Benchmark for Na2Cd(SO4)2·4H2O (P21/c)

Volume. Measurements give 10.44 Å³/atom (298 K, diffraction). Calculations give 10.33 Å³/atom with r2SCAN.